Computed values

V2TaNbC4 [P4/mmm] was studied in DFT-PBEsol, where its elastic modulus C33 equals 707.3 GPa, its elastic modulus C44 equals 176.8 GPa, its Voigt-Reuss-Hill Poisson ratio ν_VRH equals 0.225, its aggregate compressional wave velocity V_P equals 8.336 km s⁻¹, its shear sound speed (polycrystalline) equals 4.968 km s⁻¹ and its Debye temperature from elastic wave velocities equals 759.8 K.
Nb2AlC MAX phase was studied in DFT-PBE, where its DOS within ~0.2 eV of E_F equals 0.397 states/eV per atom.
Within DFT-PBEsol, ZnSiN2 [P3m1, No. 156] (-1% biaxial strain parallel to (10-10)) is found to have a cell volume per atom of 10.3 A^3/atom.
ordered Si0.5Sn0.5 [P-6m2, No. 187] (+0.75% biaxial strain parallel to (0001)) was studied in DFT-PBEsol, where its cell volume per atom equals 27.1 A^3/atom.
Within PET-OMat-S (machine-learned potential), TiAgAl2 [P-6m2, No. 187] is found to have a lowest zone-centre optic mode frequency (negative when imaginary) of 91.20 1/cm.
Ge3Si [P3m1] (-4.5% biaxial strain in the (0001) plane, other dimensions held) was studied in Tersoff (force field), where its energy relative to the unstrained structure equals 63.67 meV per atom and its average in-plane normal stress (+ tensile, − compressive) equals -11.35 GPa.
CsO3Cl [R3m, No. 160] was studied in DFT (LDA), where its hole effective mass (harmonic mean over directions) equals 2.867 m₀.
Pd2CuSb [P3m1, No. 156] was studied in PET-OMat-S (machine-learned potential), where its elastic modulus C44 equals 52.04 GPa, its Voigt-Reuss-Hill Poisson ratio ν_VRH equals 0.393, its aggregate compressional wave velocity V_P equals 3.703 km s⁻¹, its shear sound speed (polycrystalline) equals 1.557 km s⁻¹ and its Debye temperature from elastic wave velocities equals 202.3 K.
Na3As-type Li3P (-1% biaxial strain parallel to (0001)) was studied in PET-OMat-S (machine-learned potential), where its lowest zone-centre optic mode frequency (negative when imaginary) equals 128.6 1/cm.
Within GW (G0W0@PBE), Rb2NaRhF6 [Fm-3m, No. 225] is found to have a calculated band gap E_g of 5.66 eV.
cubic Laves phase YNi2 was studied in DFT (LDA), where its calculated band gap E_g equals 0.00 eV.
Within DFT-PBEsol, zinc blende CdS is found to have a ΔH_f of -0.62 eV per atom. Experiment gives it a formation enthalpy of -148 kJ/mol (give or take 0.022, at 298 K, by oxide melt solution calorimetry).
TaAl3 [P4/mmm] was studied in DFT-PBE, where its ΔH_f equals -0.11 eV per atom. Measurements on TaAl3 (I4/mmm) find a formation enthalpy of -95.3 kJ/mol (298 K, Knudsen effusion mass spectrometry).
ordered Na1.25Li0.75Te [P-43m, No. 215] was studied in PET-OMAD-S (machine-learned potential), where its cell volume per atom equals 28.5 A^3/atom.
CuS2 [Pnnm, No. 58] was studied in DFT-PBEsol, where its compression modulus equals 95 GPa. When CuS2 (Pa-3) is measured, the bulk modulus is 99 GPa (powder, synchrotron X-ray diffraction in a diamond anvil cell to 29.6 GPa).
Within SevenNet-0 (machine-learned potential), rock salt HfN (+2% biaxial strain parallel to (001)) (remark: without LO-TO splitting) is found to have an ω_max(Γ) of 368 1/cm.